First-principles data

We ran DFT (r2SCAN) on BeCu2SnTe4 (I-4) and found that its a-axis lattice constant is 6.027 Å and its lattice parameter c is 11.93 Å.

We ran DFT (r2SCAN) on Zr8Ge2C3N3 (P-3m1) and found that its a-axis lattice constant is 3.307 Å and its lattice parameter c is 24.29 Å.

We ran DFT (r2SCAN) on MgCdSeTe (I212121) and found that its a-axis lattice constant is 6.274 Å, its b-axis length is 6.279 Å and its lattice parameter c is 12.53 Å.

When substitutional platinum on the aluminum site (Pt_Al) in B2 PdAl (Pm-3m) (site fraction 1/16) is calculated with DFT (r2SCAN), the a-axis lattice constant is 3.056 Å, the ⟨d⟩ from the doped site to its 8 NNs is 2.804 Å and the ΔV/V (per-atom volumes) is 0.417 %.

When As3S2 (C2/m) is calculated with rev-vdW-DF2, the a-axis lattice constant is 6.368 Å, the b-axis length is 3.670 Å, the lattice parameter c is 9.107 Å, the ρ is 4.728 g/cm^3, the average distance from each atom to its closest neighbor is 2.544 Å and the average distance between S and its 3 nearest neighbours is 2.582 Å.

We ran DFT (r2SCAN) on Fe substituting for Ni in B20 NiSi (P213) (1 in 16) and found that its a-axis lattice constant is 4.454 Å, its ⟨d⟩ from the doped site to its 7 NNs is 2.350 Å and its ΔV/V (per-atom volumes) is -0.744 %.

When K2NiF6 (Fm-3m) is calculated with hybrid DFT (HSE06), the a-axis lattice constant is 8.205 Å, the ρ is 3.017 g/cm^3, the average distance from each atom to its closest neighbor is 2.022 Å and the shortest interatomic contact is 1.767 Å. Experiment gives K2NiF6 (Fm-3m) a = 8.124 Å (K2PtCl6 type).

We ran DFT (r2SCAN) on InGaAsSb (Cm) and found that its a-axis lattice constant is 14.38 Å, its b-axis length is 4.328 Å, its lattice parameter c is 7.493 Å, its ρ is 5.514 g/cm^3, its average distance from each atom to its closest neighbor is 2.565 Å and its β angle of the conventional unit cell is 100.1 deg.

We ran DFT (r2SCAN) on In5P2AsSb2 (Cm) and found that its a-axis lattice constant is 7.580 Å, its b-axis length is 21.98 Å and its lattice parameter c is 4.386 Å.

When BaMn2Bi2 (I4/mmm) is calculated with DFT (r2SCAN) (remark: not the ground state), the a-axis lattice constant is 4.595 Å and the lattice parameter c is 14.48 Å. When it is measured, a = 4.49, c = 14.687 Å (ThCr2Si2-type tetragonal, 300 K, powder XRD).

We ran DFT (r2SCAN) on substitutional boron on the carbon site (B_C) (site 2 of 3) in Sn2Ge7C3 (Cm) (site fraction 1/9) and found that its a-axis lattice constant is 16.48 Å, its b-axis length is 3.706 Å, its lattice parameter c is 7.482 Å, its ⟨d⟩ from the doped site to its 4 NNs is 2.136 Å and its ΔV/V (per-atom volumes) is 0.534 %.

We ran DFT (r2SCAN) on LaPdP (P63/mmc) and found that its a-axis lattice constant is 4.280 Å, its lattice parameter c is 7.994 Å, its ρ is 7.237 g/cm^3, its average distance from each atom to its closest neighbor is 2.707 Å and its shortest interatomic contact is 2.471 Å. Experimentally, LaPdP (P63/mmc) has a = 4.269, c = 7.909 Å (Ni2In type).

When BaPtGa3 (I4mm) is calculated with DFT (r2SCAN), the a-axis lattice constant is 4.512 Å and the lattice parameter c is 10.71 Å.

When H substituting for O in BaCu2O2 (I41/amd) (12.5% H) is calculated with DFT (r2SCAN), the a-axis lattice constant is 5.725 Å, the lattice parameter c is 10.09 Å, the ⟨d⟩ from the doped site to its 2 NNs is 1.665 Å and the ΔV/V (per-atom volumes) is 0.339 %.

We ran DFT (r2SCAN) on substitutional zirconium on the niobium site (Zr_Nb) in NbVInC (P-3m1) (site fraction 1/8) and found that its a-axis lattice constant is 3.129 Å, its lattice parameter c is 13.93 Å, its ⟨d⟩ from the doped site to its 3 NNs is 2.252 Å and its ΔV/V (per-atom volumes) is 0.996 %.

We ran DFT (r2SCAN) on Sc4InGaN2 (P-6m2) and found that its a-axis lattice constant is 3.247 Å and its lattice parameter c is 14.40 Å.

When Ag substituting for Au (site 2 of 3) in Sr2Au4CuSi3 (P-4m2) (1 in 12) is calculated with DFT (r2SCAN), the a-axis lattice constant is 4.433 Å, the lattice parameter c is 10.12 Å, the ⟨d⟩ from the doped site to its 4 NNs is 2.645 Å and the ΔV/V (per-atom volumes) is 0.141 %.

When substitutional silicon on the phosphorus site (Si_P) in FePO4 (C2) (site fraction 1/4) is calculated with DFT-PBEsol, the a-axis lattice constant is 7.389 Å, the b-axis length is 7.568 Å, the lattice parameter c is 5.239 Å, the ⟨d⟩ from the doped site to its 4 NNs is 1.629 Å and the ΔV/V (per-atom volumes) is 0.186 %.

When Cu3P2O8 (R3) is calculated with DFT (r2SCAN) (remark: not the ground state), the a-axis lattice constant is 7.554 Å and the lattice parameter c is 9.342 Å.

We ran DFT (r2SCAN) on Cd substituting for Al (next to 6 Al, 3 Co, 2 Rh and 3 Ru) in RuRhCoAl3 (P3m1) (1 in 18) and found that its a-axis lattice constant is 4.164 Å, its lattice parameter c is 5.114 Å, its ⟨d⟩ from the doped site to its 14 NNs is 2.757 Å and its ΔV/V (per-atom volumes) is 1.491 %.

We ran DFT (r2SCAN) on Ra substituting for K in K2AgCuTe2 (P-6m2) (1 in 8) and found that its a-axis lattice constant is 4.676 Å, its lattice parameter c is 9.804 Å, its ⟨d⟩ from the doped site to its 12 NNs is 3.647 Å and its ΔV/V (per-atom volumes) is 1.629 %.

We ran hybrid DFT (HSE06) on As substituting for Cu in chalcopyrite CuAlS2 (I-42d) (1 in 10) and found that its a-axis lattice constant is 5.382 Å, its lattice parameter c is 10.52 Å, its ⟨d⟩ from the doped site to its 4 NNs is 2.586 Å and its ΔV/V (per-atom volumes) is 1.995 %.

When Zr2Ni3Sn2 (R3m) is calculated with DFT (r2SCAN), the a-axis lattice constant is 4.374 Å and the lattice parameter c is 21.55 Å.

We ran DFT (r2SCAN) on substitutional phosphorus on the sulfur site (P_S) (site 2 of 3) in wurtzite-stannite Cu2CdSnS4 (6.25% P-doped) and found that its a-axis lattice constant is 7.817 Å, its b-axis length is 6.734 Å, its lattice parameter c is 6.449 Å, its ⟨d⟩ from the doped site to its 4 NNs is 2.355 Å and its ΔV/V (per-atom volumes) is 0.072 %.

We ran hybrid DFT (HSE06) on BiAsS3 (Pnma) and found that its a-axis lattice constant is 10.21 Å, its b-axis length is 3.763 Å, its lattice parameter c is 13.26 Å, its ρ is 4.958 g/cm^3, its average distance from each atom to its closest neighbor is 2.424 Å and its shortest interatomic contact is 2.272 Å.

When substitutional aluminum on the scandium site (Al_Sc) in Y3ScO6 (Cmc21) (site fraction 1/4) is calculated with hybrid DFT (HSE06), the a-axis lattice constant is 8.845 Å, the b-axis length is 11.06 Å, the lattice parameter c is 5.485 Å and the ΔV/V (per-atom volumes) is -0.003 %.

When substitutional oxygen on the boron site (O_B) in hP16-WB3 (site fraction 1/36) is calculated with DFT (r2SCAN), the a-axis lattice constant is 5.222 Å, the lattice parameter c is 6.273 Å and the ΔV/V (per-atom volumes) is 0.816 %.

When YGaGe (P3m1) is calculated with DFT (r2SCAN), the a-axis lattice constant is 4.103 Å and the lattice parameter c is 4.326 Å.

When substitutional gallium on the germanium site (Ga_Ge) (site 3 of 7) in Ge7C (Pm) (site fraction 1/28) is calculated with DFT (r2SCAN), the a-axis lattice constant is 6.317 Å, the b-axis length is 3.770 Å, the lattice parameter c is 6.633 Å and the ΔV/V (per-atom volumes) is -0.309 %.

We ran hybrid DFT (HSE06) on substitutional selenium on the sulfur site (Se_S) in Al2SiS (I-42d) (25% Se-doped) and found that its a-axis lattice constant is 5.585 Å, its lattice parameter c is 11.32 Å, its ⟨d⟩ from the doped site to its 4 NNs is 2.516 Å and its ΔV/V (per-atom volumes) is 2.053 %.

When substitutional germanium on the phosphorus site (Ge_P) (site 3 of 10) in BaSi7P10 (P1) (site fraction 1/20) is calculated with DFT (r2SCAN), the a-axis lattice constant is 6.227 Å, the b-axis length is 8.123 Å, the lattice parameter c is 8.238 Å, the ⟨d⟩ from the doped site to its 3 NNs is 2.366 Å and the ΔV/V (per-atom volumes) is 0.956 %.

We ran DFT (r2SCAN) on substitutional strontium on the barium site (Sr_Ba) in Ba6ZrO8 (I4/mmm) (site fraction 1/12) and found that its a-axis lattice constant is 7.583 Å, its lattice parameter c is 10.73 Å, its ⟨d⟩ from the doped site to its 6 NNs is 2.633 Å and its ΔV/V (per-atom volumes) is -1.312 %.